First-principles data

| compound | space group | case | lab value | functional | remark | ω_max(Γ) [cm^-1] |
|---|---|---|---|---|---|---|
| Mg2CaBN3 | P63/mmc | -0.5% biaxial strain in the (0001) plane | - | hybrid DFT (HSE06) | without LO-TO splitting | 1832 |
| LuZn2SbSO5 | P1 | - | - | DFT (r2SCAN) | without LO-TO splitting | 668 |
| orthorhombic Mg2CuGa3 intermetallic | No. 25 | - | - | DFT (PBEsol) | without LO-TO splitting | 249 |
| tetragonal Ta4CoSi (tantalum cobalt silicide) | No. 97 | -1.6% uniaxial strain along [110] | - | hybrid DFT (HSE06) | without LO-TO splitting | 450 |
| monoclinic ZrTiSe4 (zirconium titanium selenide) | No. 12 | - | - | rVV10 | without LO-TO splitting | 257 |
| rhombohedral CaZrN2 (calcium zirconium nitride) | No. 166 | at 8 GPa | - | WC | without LO-TO splitting | 632 |
| tetragonal Cu2 Mn1 Se4 Si1 | No. 121 | +1.6% biaxial strain in the (001) plane, other dimensions held | - | DFT (PBEsol) | without LO-TO splitting | 376 |
| hcp argon | - | - | - | PET-OMat-S+D3(BJ) (machine-learned potential) | without LO-TO splitting | 64 |
| orthorhombic Sc2HfTe4 (scandium hafnium telluride) | No. 65 | - | - | hybrid DFT (HSE06) | without LO-TO splitting | 235 |
| NiCu3In2 | P-3m1 | +1.2% biaxial strain in the (10-10) plane | - | DFT (r2SCAN) | without LO-TO splitting | 197 |
| rhombohedral ZrSe2 (zirconium(IV) selenide) | No. 160 | on the lattice of MoSe2 | - | vdW-DF2 | without LO-TO splitting | 266 |
| zinc blende indium monophosphide | No. 216 | +5.4% shear strain between [001] and [110] | unstrained InP (zinc blende, F-43m): highest zone-centre phonon 302 cm⁻¹ (confocal micro-Raman) | Vashishta (force field) | without LO-TO splitting | 324 |
| orthorhombic BaSn2O3 (barium tin oxide) | No. 74 | - | - | DFT (PBEsol) | without LO-TO splitting | 571 |
| β-GaSe | P63/mmc | +2% biaxial strain in the (10-10) plane | unstrained GaSe (hexagonal layered (beta), P63/mmc): highest zone-centre phonon 306.4 cm⁻¹ (single crystal, Raman scattering) | PBEsol+D3(BJ) | without LO-TO splitting | 308 |
| Ca2RhCuGa | Imm2 | at 1.5 GPa | - | DFT (PBEsol) | without LO-TO splitting | 240 |
| monoclinic Ag2 S1 Se3 Si1 Zn1 | No. 8 | -1.6% biaxial strain in the (100) plane | - | PET-OMAD-S (machine-learned potential) | without LO-TO splitting | 469 |
| Ca4Ag3AuP4 | Imm2 | - | - | DFT (PBEsol) | without LO-TO splitting | 320 |
| ZrCuGaAl | Pmmm | - | - | PET-MAD-S 1.6 (machine-learned potential) | without LO-TO splitting | 337 |
| tetragonal BaAu2Sn2 intermetallic | No. 139 | +4.5% shear strain between [110] and [001] | - | MACE-MPA-0 (machine-learned potential) | without LO-TO splitting | 118 |
| trigonal Cd2HgZn3S6 (cadmium mercury zinc sulfide) | No. 156 | - | - | DFT (PBEsol) | without LO-TO splitting | 336 |
| tetragonal MgGa2Se4 (magnesium gallium selenide) | No. 111 | - | - | DFT (PBEsol) | without LO-TO splitting | 298 |
| tetragonal Ti2AgCu intermetallic | No. 99 | - | - | DFT (PBEsol) | without LO-TO splitting | 304 |
| tetragonal CdMg2Cu2 intermetallic | No. 139 | - | - | optB88-vdW | without LO-TO splitting | 358 |
| rhombohedral RbLaIn2Cl6 (rubidium lanthanum indium chloride) | No. 146 | - | - | DFT (r2SCAN) | without LO-TO splitting | 243 |
| tetragonal LaTiAu2Zn intermetallic | No. 119 | - | - | SevenNet-l3i5 (machine-learned potential) | without LO-TO splitting | 193 |
| tetragonal CsNaOsO4 (cesium sodium osmium oxide) | No. 82 | - | - | DFT (r2SCAN) | without LO-TO splitting | 899 |
| trigonal Ge9 Si1 Sn2 | No. 156 | - | - | DFT (r2SCAN) | without LO-TO splitting | 381 |
| trigonal Li2SrSe2 (lithium strontium selenide) | No. 164 | - | - | PBEsol+D3(BJ) | without LO-TO splitting | 381 |
| K4Na2AsP | P-6m2 | - | - | hybrid DFT (HSE06) | without LO-TO splitting | 170 |
| tetragonal Mo2Ru3 intermetallic | No. 139 | - | - | DFT (PBEsol) | without LO-TO splitting | 231 |
| tetragonal K2HgF5 (potassium mercury fluoride) | No. 123 | - | - | hybrid DFT (HSE06) | without LO-TO splitting | 460 |
| rhombohedral Be2CdZn2S5 (beryllium cadmium zinc sulfide) | No. 160 | at 12 GPa | - | DFT (PBEsol) | without LO-TO splitting | 694 |